DFT results

* Ba₅V₅O₁₄ [P3̄m1], (011̄1) face: r2SCAN (remark: may be polar) surface energy σ 0.91 J m⁻²
* Pd₄AlGe₃ [Cm]: r2SCAN average volume per atom 16.3 Å^3/atom
* Zr24BeAl6N12 [Amm2], no spin: r2SCAN crystal density 6.21 g cm⁻³, cohesive energy 6.28 eV per atom, N(E_F) 0.39 per eV per atom
* Mg₃Zn₁₂SnSe₁₆ [Cm], no spin: r2SCANh average volume per atom 24.0 Å^3/atom
* ScCu₃Al₂ [P3̄m1]: r2SCAN v_F (rms) 6.52 10⁵ m/s, ω_p,a 5.17 eV, plasma frequency along the b axis 5.17 eV, intraband plasma frequency for c-axis polarisation 5.80 eV
* Na₂MgSiO₄ [Pc]: r2SCAN incompressibility 80 GPa
* Ag2HgGeSe4 [I-42m], (001) surface: r2SCAN ionization potential (IP) 5.22 eV
* MgPt₇Si₂ [I4/mmm]: r2SCAN+rVV10 average volume per atom 15.2 Å^3/atom
* TiReB [P6̄2m], (112̄1) face: r2SCAN surface energy σ 2.87 J m⁻²
* Bi₇V₈WO₃₂ [P1]: HSE06 calculated min. direct gap 1.72 eV
* LaNiIn₄ [Cmcm]: r2SCAN net magnetic moment μ 0.00 μB per atom
* LiAl₅ [P6/mmm]: r2SCAN+rVV10 crystal density 2.10 g cm⁻³, E_hull (compound itself excluded from the hull) 166 meV/atom, cohesive energy 3.29 eV per atom, N(E_F) 0.41 per eV per atom
* Ga₂AlN₃ [Imm2]: a search for surface states (r2SCAN) calculated extension of empty surface states into the gap from the conduction band edge 0.16 eV, calculated extent of occupied surface states into the band gap 0.19 eV, calculated energy range of the band gap covered by surface states 0.35 eV
* BiAsO₄ [I4₁/amd]: HSE06 calculated min. direct gap 4.92 eV, calculated band gap including spin-orbit coupling 4.02 eV
* Li₄OBr₂ [I4/mmm]: an optimally tuned hybrid with spin-orbit coupling calculated E_gap 7.33 eV
* TiV₂C₃ [C2/m]: r2SCAN average volume per atom 9.3 Å^3/atom
* TlNbO₄ [P2/c]: r2SCAN shear modulus μ 49 GPa, Young modulus 132 GPa
* Ge₃Te₄ [R3̄m]: r2SCAN+rVV10 average volume per atom 27.2 Å^3/atom
* Ho₂Au₂In [P4/mbm]: r2SCAN crystal density 12.18 g cm⁻³, E_hull (compound itself excluded from the hull) -13 meV/atom, N(E_F) 0.58 per eV per atom
* AgAl₅Se₈ [P4̄2m]: a learned potential, on slabs that it relaxed and DFT didn't average surface energy of the equilibrium crystal shape from slabs relaxed with a machine-learned potential rather than DFT 0.50 J m⁻², relative area of the predominant {hkl} family on the equilibrium crystal shape (ECS), from MLIP-optimized slabs without DFT reoptimization 48 %, flatness of the Wulff polyhedron based on surface slabs relaxed only with a machine-learned force field 1.58, equilibrium crystal shape (ECS) elongation from MLFF-relaxed slabs without DFT relaxation 1, sphericity of the equilibrium crystal shape from slabs relaxed with a machine-learning potential rather than DFT 0.82
* Sc₂Ti₂N₃ [C2/m]: r2SCAN crystal density 4.50 g cm⁻³, E_hull (compound itself excluded from the hull) 40 meV/atom, cohesive energy 6.36 eV per atom, N(E_F) 0.39 per eV per atom
* Sr₂Pt₄In₃ [Cmce]: PBEsol heat of formation -0.69 eV per atom
* SrAl₂S₄ [Fddd]: DD-RSH-CAM with spin-orbit coupling offset of the lowest direct gap above the band gap calculated with DD-RSH-CAM 0.02 eV
* Ag5Zn8 [I-43m]: PBEsol average volume per atom 15.1 Å^3/atom; vs experimental value: volume = 15.62 Å³/atom (diffraction)